* MnZn4S5 (space group P3m1), P3m1 order with 10% unlike pairs: PBE+U net magnetic moment μ 0.50 μ_B/atom
* BeCu4O6 (space group R-3m, #166): rSCAN (remark: doubtful) net magnetic moment μ 0.00 μ_B/atom
* Mn3SnC (space group Pm-3m, #221), (001) biaxial strain, ε = -2%: DFT (LDA) net magnetic moment μ 0.61 μ_B/atom; vs expt.: unstrained Mn3SnC (cubic antiperovskite, Pm-3m): saturation moment per atom = 0.234 μB (powder, 5 K, SQUID magnetization)
* MnFe2Pd4Ni5 (space group Pmm2): WC net magnetic moment μ 1.18 μ_B/atom
* MnZn (space group Pm-3m, #221): DFT-r2SCAN net magnetic moment μ 1.83 μ_B/atom
* WCrCN (space group I-4m2): DFT-PBEsol net magnetic moment μ 0.47 μ_B/atom
* Fe3Ni3Si2 (space group Pmmm, #47), (100) biaxial strain, ε = +1%: DFT-PBEsol net magnetic moment μ 0.80 μ_B/atom
* HfVTi2O8 (space group Cmm2, #35), (100) biaxial strain, ε = +0.5%: optB86b-vdW net magnetic moment μ 0.08 μ_B/atom